{"compound": "Cu2CdSnS2Se2", "space_group": "P1", "system": "P1 ordered phase, 50% dissimilar pairs", "method": "r2SCAN", "ρ [g/cm^3]": 5.277, "mean distance to the closest neighbouring atom [Å]": 2.387, "lattice parameter a [Å]": 6.972, "lattice constant b [Å]": 6.978, "unit cell dimension c [Å]": 7.980}
{"compound": "Pt4Co4Al", "space_group": "I4/mmm", "method": "PBEsol", "ρ [g/cm^3]": 14.89, "mean distance to the closest neighbouring atom [Å]": 2.530, "lattice parameter a [Å]": 7.897, "unit cell dimension c [Å]": 3.730, "⟨d⟩ from the Al site to its 12 NNs [Å]": 2.620}
{"compound": "PdSnBi", "space_group": "R-3m", "method": "r2SCAN+D3(BJ)", "ρ [g/cm^3]": 9.934, "mean distance to the closest neighbouring atom [Å]": 2.775, "lattice parameter a [Å]": 4.611, "unit cell dimension c [Å]": 23.64, "⟨d⟩ from the Pd site to its 7 NNs [Å]": 2.825}
{"compound": "Ba2MgMoO6", "space_group": "Fm-3m", "expt.": "a = 8.084 Å", "method": "PBEsol", "ρ [g/cm^3]": 6.211, "mean distance to the closest neighbouring atom [Å]": 2.129, "lattice parameter a [Å]": 8.067, "⟨d⟩ from the Ba site to its 12 NNs [Å]": 2.854}
{"compound": "HgCd5S2Te4", "space_group": "P3m1", "method": "PBEsol", "ρ [g/cm^3]": 5.965, "mean distance to the closest neighbouring atom [Å]": 2.671, "lattice parameter a [Å]": 4.435, "unit cell dimension c [Å]": 21.85, "mean distance between the Hg site and its first-shell neighbors [Å]": 2.545}
{"compound": "Ta2WTiSe8", "space_group": "P-6m2", "method": "r2SCAN+D3(BJ)", "ρ [g/cm^3]": 7.786, "mean distance to the closest neighbouring atom [Å]": 2.569, "lattice parameter a [Å]": 3.417, "unit cell dimension c [Å]": 25.85, "⟨d⟩ from the Ti site to its 6 NNs [Å]": 2.549}
{"compound": "CeZnMg", "space_group": "P6_3/mmc", "method": "PBEsol", "ρ [g/cm^3]": 5.981, "mean distance to the closest neighbouring atom [Å]": 2.908, "lattice parameter a [Å]": 4.935, "unit cell dimension c [Å]": 6.051, "⟨d⟩ from the Mg site to its 3 NNs [Å]": 2.849}
{"compound": "Ta5Nb5Mn2", "space_group": "Pmm2", "system": "Pmm2 ordered phase, 52% dissimilar pairs", "method": "r2SCAN", "ρ [g/cm^3]": 12.19, "mean distance to the closest neighbouring atom [Å]": 2.692, "lattice parameter a [Å]": 3.222, "lattice constant b [Å]": 4.668, "unit cell dimension c [Å]": 13.40}
{"compound": "NiPt4Ag3", "space_group": "P3m1", "method": "PBEsol", "ρ [g/cm^3]": 16.02, "mean distance to the closest neighbouring atom [Å]": 2.694, "lattice parameter a [Å]": 2.750, "unit cell dimension c [Å]": 18.40, "⟨d⟩ from the Ni site to its 12 NNs [Å]": 2.685}
{"compound": "RbAuC2", "space_group": "P4/mmm", "method": "HSE06", "ρ [g/cm^3]": 4.707, "mean distance to the closest neighbouring atom [Å]": 1.935, "lattice parameter a [Å]": 4.556, "unit cell dimension c [Å]": 5.209, "⟨d⟩ from the Au site to its 2 NNs [Å]": 1.987}
{"compound": "ZrTaW", "space_group": "Imma", "method": "r2SCAN", "ρ [g/cm^3]": 13.05, "mean distance to the closest neighbouring atom [Å]": 2.864, "lattice parameter a [Å]": 5.363, "lattice constant b [Å]": 5.604, "unit cell dimension c [Å]": 7.722, "⟨d⟩ from the Ta site to its 6 NNs [Å]": 2.758}
{"compound": "Cu3SbS4", "space_group": "P-43m", "system": "-3% biaxial strain in the (110) plane", "expt.": "unstrained Cu3SbS4 (famatinite, I-42m): density 4.635 g/cm³ (300 K)", "method": "r2SCAN", "ρ [g/cm^3]": 4.457, "mean distance to the closest neighbouring atom [Å]": 2.389, "out-of-plane strain normal to (110) [%]": 1.594}
{"compound": "NaCl-type HfC", "expt.": "density 12.6 g/cm³ (298 K), a = 4.637 Å", "method": "r2SCAN", "ρ [g/cm^3]": 12.71, "mean distance to the closest neighbouring atom [Å]": 2.317, "lattice parameter a [Å]": 4.634, "⟨d⟩ from the Hf site to its 6 NNs [Å]": 2.317}
{"compound": "Hg3S2Se", "space_group": "P-4m2", "method": "r2SCAN", "ρ [g/cm^3]": 7.553, "mean distance to the closest neighbouring atom [Å]": 2.600, "lattice parameter a [Å]": 4.263, "unit cell dimension c [Å]": 18.02, "⟨d⟩ from the Hg site to its 4 NNs [Å]": 2.608}
{"compound": "Mo4Se5Te3", "space_group": "P3m1", "method": "r2SCAN+D3(BJ)", "ρ [g/cm^3]": 7.238, "mean distance to the closest neighbouring atom [Å]": 2.580, "lattice parameter a [Å]": 3.389, "unit cell dimension c [Å]": 26.79, "⟨d⟩ from the Mo site to its 6 NNs [Å]": 2.601}
{"compound": "Li5CoSeO2", "space_group": "P4/mmm", "method": "PBEsol", "ρ [g/cm^3]": 2.907, "mean distance to the closest neighbouring atom [Å]": 1.981, "lattice parameter a [Å]": 3.960, "unit cell dimension c [Å]": 7.451, "⟨d⟩ from the Li site to its 2 NNs [Å]": 1.989}
{"compound": "GdPdBi", "space_group": "P4/nmm", "method": "PBEsol", "ρ [g/cm^3]": 9.960, "mean distance to the closest neighbouring atom [Å]": 2.935}
{"compound": "Cs2KHfOF5", "space_group": "I4mm", "method": "HSE06", "ρ [g/cm^3]": 4.858, "mean distance to the closest neighbouring atom [Å]": 2.317, "lattice parameter a [Å]": 6.571, "unit cell dimension c [Å]": 9.410, "⟨d⟩ from the Hf site to its 6 NNs [Å]": 2.035}
{"compound": "CsSnH", "space_group": "P2_1/m", "method": "PBEsol", "ρ [g/cm^3]": 4.329, "mean distance to the closest neighbouring atom [Å]": 2.181, "lattice parameter a [Å]": 5.683, "lattice constant b [Å]": 4.700, "unit cell dimension c [Å]": 7.765, "angle β between the conventional lattice vectors a and c [deg]": 110.9}
{"compound": "V3Mo3Ge2", "space_group": "Pmm2", "method": "r2SCAN", "ρ [g/cm^3]": 8.572, "mean distance to the closest neighbouring atom [Å]": 2.479, "lattice parameter a [Å]": 4.794, "lattice constant b [Å]": 4.908, "unit cell dimension c [Å]": 4.824, "⟨d⟩ from the Mo site to its 14 NNs [Å]": 2.813}
{"compound": "C6H10ClNPbS2", "space_group": "P-1", "method": "HSE06+D3", "ρ [g/cm^3]": 2.624, "mean distance to the closest neighbouring atom [Å]": 1.328, "lattice parameter a [Å]": 4.492, "lattice constant b [Å]": 10.78, "unit cell dimension c [Å]": 11.38, "⟨d⟩ from the Cl site to its 2 NNs [Å]": 2.868}
{"compound": "PtB", "space_group": "I4_1/amd", "expt.": "PtB (P63/mmc): density 17.253 g/cm³ (X-ray)", "method": "r2SCAN", "ρ [g/cm^3]": 15.68, "mean distance to the closest neighbouring atom [Å]": 2.016, "lattice parameter a [Å]": 3.435, "unit cell dimension c [Å]": 14.79, "⟨d⟩ from the Pt site to its 7 NNs [Å]": 2.433}
{"compound": "Fr3RbAg4", "space_group": "Pmmm", "method": "r2SCAN", "ρ [g/cm^3]": 5.619, "mean distance to the closest neighbouring atom [Å]": 3.798, "lattice parameter a [Å]": 4.429, "lattice constant b [Å]": 6.296, "unit cell dimension c [Å]": 12.57, "mean distance between the Ag site and its first-shell neighbors [Å]": 4.009}
{"compound": "KrF3", "space_group": "P21/c", "method": "r2SCAN+D3(BJ)", "ρ [g/cm^3]": 3.601, "mean distance to the closest neighbouring atom [Å]": 1.881, "lattice parameter a [Å]": 6.099, "lattice constant b [Å]": 7.146, "unit cell dimension c [Å]": 5.961, "angle β between the conventional lattice vectors a and c [deg]": 91.72}
{"compound": "LaIr2AsSi", "space_group": "I4mm", "method": "r2SCAN", "ρ [g/cm^3]": 11.54, "mean distance to the closest neighbouring atom [Å]": 2.570, "lattice parameter a [Å]": 4.137, "unit cell dimension c [Å]": 10.53, "⟨d⟩ from the As site to its 5 NNs [Å]": 2.562}
{"compound": "EuOBr", "space_group": "R-3m", "expt.": "EuOBr (P4/nmm): density 6.67 g/cm³", "method": "PBEsol", "ρ [g/cm^3]": 6.335, "mean distance to the closest neighbouring atom [Å]": 2.527, "lattice parameter a [Å]": 3.883, "unit cell dimension c [Å]": 29.86, "⟨d⟩ from the Br site to its 10 NNs [Å]": 3.453}
{"compound": "Nb6Sn2As", "space_group": "P-62m", "method": "r2SCAN", "ρ [g/cm^3]": 8.607, "mean distance to the closest neighbouring atom [Å]": 2.700, "lattice parameter a [Å]": 7.511, "unit cell dimension c [Å]": 3.435, "mean distance between the Nb site and its first-shell neighbors [Å]": 3.008}
{"compound": "InAl6As3Sb4", "space_group": "R3m", "method": "r2SCAN", "ρ [g/cm^3]": 4.286, "mean distance to the closest neighbouring atom [Å]": 2.572, "lattice parameter a [Å]": 4.255, "unit cell dimension c [Å]": 73.28, "⟨d⟩ from the Al site to its 4 NNs [Å]": 2.597}
{"compound": "Nb4C3P", "space_group": "R-3m", "method": "r2SCAN", "ρ [g/cm^3]": 7.284, "mean distance to the closest neighbouring atom [Å]": 2.266, "lattice parameter a [Å]": 3.214, "unit cell dimension c [Å]": 33.54, "mean distance between the Nb site and its first-shell neighbors [Å]": 2.236}
{"compound": "Cu8Ag3", "space_group": "C2/m", "method": "r2SCAN", "ρ [g/cm^3]": 9.575, "mean distance to the closest neighbouring atom [Å]": 2.611, "lattice parameter a [Å]": 8.453, "lattice constant b [Å]": 3.673, "unit cell dimension c [Å]": 9.661, "angle β between the conventional lattice vectors a and c [deg]": 105.8}
{"compound": "W3CoNi4", "space_group": "P4/mmm", "method": "PBEsol", "ρ [g/cm^3]": 14.17, "mean distance to the closest neighbouring atom [Å]": 2.555, "lattice parameter a [Å]": 2.619, "unit cell dimension c [Å]": 14.44, "⟨d⟩ from the W site to its 12 NNs [Å]": 2.629}
{"compound": "Y2Ru2O7", "space_group": "Fd-3m", "system": "-1.5% uniaxial strain along [001]", "method": "r2SCAN", "ρ [g/cm^3]": 6.264, "mean distance to the closest neighbouring atom [Å]": 2.053, "shortest Y–neighbor distance in the first coordination shell [Å]": 2.196, "longest Y bond length in the first coordination shell [Å]": 2.439, "mean ε_trans [%]": 0.454}